orthorhombic TiSi (Cmmm, no. 65), uniaxial strain ∥ [010]: -1% / DFT-PBE / lattice parameter a 3.652 angstrom / unit-cell edge length b 4.172 angstrom / unit-cell parameter c 3.821 angstrom / density 4.332 g/cm^3 / mean NN distance 2.643 angstrom / smallest first-neighbour distance of silicon 2.643 angstrom [observed: unstrained TiSi (Pnma): density = 4.21 g/cm³ (X-ray)]
rhombohedral BiRuO3 (R3c, no. 161), (0001)-plane biaxial strain: +1.5% / DFT-PBE / lattice parameter a 5.882 angstrom / unit-cell parameter c 12.50 angstrom / density 9.520 g/cm^3 / mean NN distance 2.144 angstrom / smallest first-neighbour distance of oxygen 2.078 angstrom / first-shell O bond distance (max.) 2.096 angstrom
rhombohedral Ca7MnRh2O12 (R32, no. 155) / PBE+U / lattice parameter a 9.314 angstrom / unit-cell parameter c 11.10 angstrom
trigonal Sc2Ge2Te5 (P-3m1, no. 164), at a pressure of 8 GPa / rev-vdW-DF2 / lattice parameter a 3.976 angstrom / unit-cell parameter c 16.26 angstrom / density 6.515 g/cm^3 / mean NN distance 2.819 angstrom / smallest first-neighbour distance of scandium 2.773 angstrom / first-shell Sc bond distance (max.) 2.936 angstrom
MnP-type NiSi (Pnma), -1% biaxial strain in the (001) plane / DFT-PBE / lattice parameter a 5.093 angstrom / unit-cell edge length b 3.356 angstrom / unit-cell parameter c 5.664 angstrom / density 5.955 g/cm^3 / mean NN distance 2.280 angstrom / smallest first-neighbour distance of nickel 2.280 angstrom [observed: NiSi (Pnma): a = 5.182, b = 3.334, c = 5.619 Å (powder X-ray diffraction, on the paper's own axes); unstrained NiSi (B31 (MnP type), Pnma): density = 5.86 g/cm³]
trigonal Ag2Al3 (P-3m1, no. 164), uniaxial strain ∥ [0001]: -1.5% / DFT-r2SCAN / lattice parameter a 4.366 angstrom / unit-cell parameter c 5.292 angstrom / density 5.638 g/cm^3 / mean NN distance 2.564 angstrom / smallest first-neighbour distance of aluminum 2.536 angstrom / first-shell Al bond distance (max.) 3.130 angstrom
HfSnSi2O8 (I-4m2), -1% uniaxial strain along [001] / DFT-PBEsol / lattice parameter a 6.583 angstrom / unit-cell parameter c 5.965 angstrom / density 6.184 g/cm^3 / mean NN distance 1.719 angstrom / smallest first-neighbour distance of tin 2.113 angstrom / first-shell Sn bond distance (max.) 2.252 angstrom
rhombohedral Cd2GeSiO6 (R3, no. 146) / DFT-r2SCAN / lattice parameter a 5.000 angstrom / unit-cell parameter c 15.01 angstrom / density 6.465 g/cm^3 / mean NN distance 1.891 angstrom / smallest first-neighbour distance of cadmium 2.183 angstrom / first-shell Cd bond distance (max.) 2.187 angstrom
cubic TbYNi4 (F-43m, no. 216) / DFT-PBEsol / lattice parameter a 7.050 angstrom / density 9.147 g/cm^3 / mean NN distance 2.633 angstrom / smallest first-neighbour distance of terbium 2.922 angstrom / first-shell Tb bond distance (max.) 3.053 angstrom
orthorhombic TiTaNbRu3 (Amm2, no. 38), (010)-plane biaxial strain: -3.6% / DFT-r2SCAN / lattice parameter a 2.953 angstrom / unit-cell edge length b 4.600 angstrom / unit-cell parameter c 13.10 angstrom / density 11.67 g/cm^3 / mean NN distance 2.599 angstrom / smallest first-neighbour distance of titanium 2.539 angstrom
monoclinic SiSI2 (C2/m, no. 12), uniaxial strain ∥ [010]: +1.5% / rVV10 / lattice parameter a 14.85 angstrom / unit-cell edge length b 3.697 angstrom / unit-cell parameter c 10.94 angstrom / density 4.018 g/cm^3 / mean NN distance 2.441 angstrom / smallest first-neighbour distance of sulfur 2.074 angstrom
trigonal Ba4Nb2O9 (P-3m1, no. 164) / DFT-r2SCAN / lattice parameter a 5.939 angstrom / unit-cell parameter c 8.313 angstrom / density 5.749 g/cm^3 / mean NN distance 2.170 angstrom